Simulation summary

Within r2SCAN, ordered Zr0.5Ti0.5Co2 [R-3m] is found to have a largest atomic magnetic moment of 1.58 μ_B, a magnetization of 0.59 T and a magnitude of the spin polarisation of the Fermi-level density of states of 0.0 %. FeNiS2 [Pccm] was studied in r²SCAN+rVV10, where its largest atomic magnetic moment equals 2.69 μ_B, its magnetization equals 0.00 T, its magnitude of the spin polarisation of the Fermi-level density of states equals 0.0 % and its min(E_non-FM) − EFM equals -154.4 meV per magnetic atom. Within r2SCAN, Cr5KSe8 [C2/m] is found to have a largest atomic magnetic moment of 2.94 μ_B, a magnetization of 0.57 T and a min(E_non-FM) − EFM of 3 meV per magnetic atom. KCr2F6 [P21/c] was studied in HSE06, where its largest atomic magnetic moment equals 3.11 μ_B, its magnetization equals 0.00 T and its min(E_non-FM) − EFM equals -4 meV per magnetic atom. Within r2SCAN, BeUN2 [P4/mmm] is found to have a largest atomic magnetic moment of 0.82 μ_B, a magnetization of 0.00 T, a magnitude of the spin polarisation of the Fermi-level density of states of 0.0 % and a min(E_non-FM) − EFM of -11.4 meV per magnetic atom. CrKS2 [Fd-3m] was studied in PBE, where its largest atomic magnetic moment equals 2.85 μ_B, its magnetization equals 0.43 T and its min(E_non-FM) − EFM equals 30 meV per magnetic atom. In the lab, CrKS2 (R-3m) shows an ordered moment of 3.04 μB (powder, for Cr, neutron diffraction). Within r2SCAN, MnRhSn4 [I422] is found to have a largest atomic magnetic moment of 3.51 μ_B, a magnetization of 0.00 T, a magnitude of the spin polarisation of the Fermi-level density of states of 0.0 % and a min(E_non-FM) − EFM of -29.1 meV per magnetic atom. Within r2SCAN, Rh2NiMgB [P2/m] (remark: the magnetic order is undecided) is found to have a largest atomic magnetic moment of 1.07 μ_B, a magnetization of 0.00 T, a magnitude of the spin polarisation of the Fermi-level density of states of 0.0 % and a min(E_non-FM) − EFM of -2 meV per magnetic atom. Cr3Gd5O12 [P-1] was studied in r²SCAN+U, where its largest atomic magnetic moment equals 6.85 μ_B and its magnetization equals 0.19 T. Within r²SCAN+U, Na3Co5F16 [P-1] is found to have a largest atomic magnetic moment of 3.07 μ_B, a magnetization of 0.48 T and a min(E_non-FM) − EFM of -16.1 meV per magnetic atom. Li4Fe3TiO8 [C2/m] was studied in r²SCAN+U, where its largest atomic magnetic moment equals 3.97 μ_B, its magnetization equals 0.00 T and its min(E_non-FM) − EFM equals -4 meV per magnetic atom. FeLa2Sb4 [P-42_1m] was studied in r2SCAN, where its largest atomic magnetic moment equals 2.86 μ_B, its magnetization equals 0.00 T, its magnitude of the spin polarisation of the Fermi-level density of states equals 0.0 % and its min(E_non-FM) − EFM equals -170 meV per magnetic atom. Within r2SCAN, MnNa6O4 [P6_3mc] is found to have a largest atomic magnetic moment of 3.81 μ_B, a magnetization of 0.00 T and a min(E_non-FM) − EFM of -1 meV per magnetic atom. Within r2SCAN, Fe4RhPd3 [C2/m] is found to have a largest atomic magnetic moment of 3.33 μ_B, a magnetization of 1.57 T and a magnitude of the spin polarisation of the Fermi-level density of states of 64 %. Mn6Nb6Ge [R-3m] was studied in PBE, where its largest atomic magnetic moment equals 1.38 μ_B, its magnetization equals 0.00 T, its magnitude of the spin polarisation of the Fermi-level density of states equals 0.0 % and its min(E_non-FM) − EFM equals -11 meV per magnetic atom. AlCrSc [Imma] was studied in PBE, where its largest atomic magnetic moment equals 2.36 μ_B, its magnetization equals 0.00 T, its magnitude of the spin polarisation of the Fermi-level density of states equals 0.0 % and its min(E_non-FM) − EFM equals -130 meV per magnetic atom.